Simulation summary

IrCuSi2 in P21, no. 4 by r2SCAN => volume 13.3 Å³/atom
defect chalcopyrite HgAl2Se4 in I-4 by r2SCAN => volume 26.1 Å³/atom [experiment: volume = 24.99 Å³/atom (diffraction)]
NiUO4 in I41md, no. 109 by r2SCAN+U => volume 12.8 Å³/atom
CuBi in Pmma by optB86b-vdW => volume 21.7 Å³/atom
Li3Sc5Ga3H5 in Imm2, no. 44 by r2SCAN => volume 14.1 Å³/atom
Ti4B2N in R-3m, no. 166 by r2SCAN => volume 11.6 Å³/atom
Ta3AgSi in Pc, no. 7 by r2SCAN => volume 16.9 Å³/atom
Au2CSe in P1, no. 1 by r2SCAN+rVV10 => volume 18.2 Å³/atom
MnBO3 in C2/c, no. 15 by r2SCAN+U => volume 9.1 Å³/atom
Mo3S7 in P-1, no. 2 by r2SCAN+rVV10 => volume 19.4 Å³/atom
LaMn3AlN4 in P42/m, no. 84 by r2SCAN => volume 12.3 Å³/atom
Rh2ZrS5 in P-3m1 by r2SCAN+rVV10 => volume 20.5 Å³/atom
K2Na3SiP3 in P21/c, no. 14 by LAK => volume 23.1 Å³/atom [experiment: K2Na3SiP3 (Pnma): volume = 25.05 Å³/atom (diffraction)]
Fe3GaGe2 in P6/mmm, no. 191 by r2SCAN => volume 14.5 Å³/atom
phoenicochroite (Pb2CrO5) by r2SCAN+rVV10 => volume 15.7 Å³/atom [experiment: volume = 16.27 Å³/atom (293 K, diffraction)]
CuZnNiO3 in Cmcm by r2SCAN+U => volume 9.5 Å³/atom
SrSn2O5 in P212121, no. 19 by r2SCAN => volume 14.0 Å³/atom
Co5AlSi2 in Pbam, no. 55 by r2SCAN => volume 10.7 Å³/atom
Ga2NbO5 in P-1, no. 2 by r2SCAN => volume 10.8 Å³/atom
FeVO(PO4) in C2/c, no. 15 by r2SCAN+U => volume 11.2 Å³/atom
ZnPd2SiO5 in P2221 by r2SCAN => volume 12.4 Å³/atom
Ti5O8 in R3 by r2SCAN+U => volume 11.2 Å³/atom
Na4PbO4 in Cmcm, no. 63 by r2SCAN => volume 15.6 Å³/atom
SrGa2GeN4 in P31, no. 144 by r2SCAN => volume 12.8 Å³/atom
Sc2VN3 in P-3m1, no. 164 by r2SCAN => volume 10.4 Å³/atom
MoMnCo2 in Cmcm, no. 63, nonmagnetic calculation by r2SCAN => volume 11.4 Å³/atom
InGa2AlO6 in P-1, no. 2 by r2SCAN => volume 11.0 Å³/atom
MoNi2Si2 in Ibam by r2SCAN => volume 12.2 Å³/atom
Y4O5 in I212121 by r2SCAN+rVV10 => volume 16.6 Å³/atom
W2MoO7 in P21/c, no. 14 by r2SCAN+U+rVV10 => volume 11.7 Å³/atom
Sc2ZrSiP2S12 in P-1, no. 2 by r2SCAN+rVV10 => volume 24.2 Å³/atom
BiGaO2 in P-1, no. 2 by r2SCAN+rVV10 => volume 16.7 Å³/atom